Within DFT-PBEsol, IrRuNi₂Si₄ in Pm is found to have an electronic density of states near the Fermi level (within about 0.2 eV) of 0.348 states/eV per atom.
Within Tersoff (force field), ordered Ge₀.₇₅Si₀.₂₅ in P4̄m2 (remark: without LO-TO splitting) is found to have a highest phonon wavenumber at q = 0 (without LO–TO splitting) of 434 cm^-1.
AuIn5S8 in F-43m was studied in PET-MAD-S 1.6 (machine-learned potential), where its polycrystalline longitudinal elastic wave velocity v_l equals 4.367 km s⁻¹, its polycrystalline shear wave velocity equals 2.015 km s⁻¹ and its Debye temperature derived from elastic moduli equals 238.3 K.
Hg₂ZnTe₃ in C2 was studied in r²SCAN+SOC, where its directional harmonic mean hole mass ⟨1/m_h*⟩⁻¹ equals 0.510 m₀, its G_VRH equals 13.15 GPa, its Young's modulus (Voigt–Reuss–Hill average) equals 32.59 GPa, its Voigt-Reuss-Hill Poisson ratio ν_VRH equals 0.239 and its polycrystalline longitudinal elastic wave velocity v_l equals 2.241 km s⁻¹.
Within DFT (LDA), rocksalt AgF ([001] axis strained uniaxially by +1.2%) (remark: doubtful) is found to have an electronic density of states near the Fermi level (within about 0.2 eV) of 0.250 states/eV per atom.
Within HSE06@PBE, TaNbO₅ in I4mm is found to have a calculated E_g (direct) of 3.167 eV.
CoCuAl6 in P-6m2 was studied in PET-OMat-S (machine-learned potential), where its mean atomic volume equals 14.9 Å^3/atom.
Within DFT (LDA), Ta₂Se₅ in Pbam is found to have a mean atomic volume of 26.9 Å^3/atom.
W₂PtNi in Pmmm was studied in SevenNet-l3i5 (machine-learned potential), where its mean atomic volume equals 14.7 Å^3/atom.
Zn5S4Se in I-4m2 (-1.2% biaxial strain in the (001) plane) was studied in Stillinger-Weber (force field), where its mean atomic volume equals 20.2 Å^3/atom.
Within DFT-PBE, FeTeSe in Pmn21 is found to have a mean atomic volume of 19.0 Å^3/atom.
Within PBE+D3(BJ), AuScO₂ in P3m1 is found to have a mean atomic volume of 15.3 Å^3/atom.
Within DFT-r2SCAN, SnSi₁₁ in C222 ((001) plane strained biaxially by +1.6%) is found to have a distance from tin to the furthest atom in its first coordination sphere of 2.818 Å and an out-of-plane strain normal to (001) of -1.107 %.
B2 RuAl in Pm3̄m was studied in DFT-PBEsol, where its electronic density of states near the Fermi level (within about 0.2 eV) equals 0.773 states/eV per atom, its avg. Fermi velocity v_F equals 5.686 10⁵ m/s, its G_VRH equals 116.9 GPa, its Young's modulus (Voigt–Reuss–Hill average) equals 297.9 GPa, its elastic constant C11 equals 342.0 GPa and its elastic constant C12 equals 159.8 GPa. Experiment gives it a shear modulus of 106 GPa (polycrystal, experimental column of Table 8) and a Young's modulus of 271 GPa (polycrystal, experimental column of Table 8).
Within revPBE, CdHgZnTe₃ in Imm2 is found to have an enthalpy of formation of -0.38 eV atom⁻¹.
SnSi₅C₆ in P3m1 ((101̄0) plane strained biaxially by -2.4%) was studied in DFT-r2SCAN, where its calculated E_g (direct) equals 2.697 eV.
ordered Ba₀.₅Sr₀.₅TiO₃ in P4/mmm ([001] axis strained uniaxially by +0.8%) was studied in AM05, where its calculated E_g (direct) equals 2.019 eV. Measurements on Ba0.5Sr0.5TiO3 (alloy, Pm-3m) find a smallest direct gap of 3.96 eV (film, optical transmittance).
CoFe3B4 in Pm (-3.6% biaxial strain in the (010) plane) was studied in DFT-PBEsol, where its electronic density of states near the Fermi level (within about 0.2 eV) equals 0.778 states/eV per atom, its DOS spin polarization near E_F equals -74.16 % and its maximum local spin moment equals 0.991 μB.
AlCu in P2₁/m ((010) plane strained biaxially by -2%) was studied in DFT-PBEsol, where its electronic density of states near the Fermi level (within about 0.2 eV) equals 0.203 states/eV per atom and its ⟨σ_∥⟩ (tension positive) equals -4.702 GPa.
Within rVV10, ordered PbSn₀.₅Ge₀.₅F₄ in P4mm is found to have a calculated E_g (direct) of 3.426 eV.
IrNi₃Ge₂Si₂ in Pm (biaxially strained by +3% in the (001) plane, cell otherwise fixed) was studied in DFT (LDA), where its calculated band gap equals 0.00 eV.
CuAu-ordered In₀.₅Ga₀.₅P was studied in GFN1-xTB (tight binding), where its mean atomic volume equals 24.1 Å^3/atom.
Within vdW-DF-cx, rutile GeO₂ in P4₂/mnm (at p = 12 GPa) (remark: without LO-TO splitting) is found to have a highest phonon wavenumber at q = 0 (without LO–TO splitting) of 875 cm^-1. In experiments on GeO2 (rutile, P42/mnm) at ambient pressure, the highest zone-centre phonon is 870 cm⁻¹ (B2g Raman).
SnSi3 in P3m1 (at 6 GPa) was studied in DFT-r2SCAN, where its electronic density of states near the Fermi level (within about 0.4 eV) equals 0.142 states/eV per atom.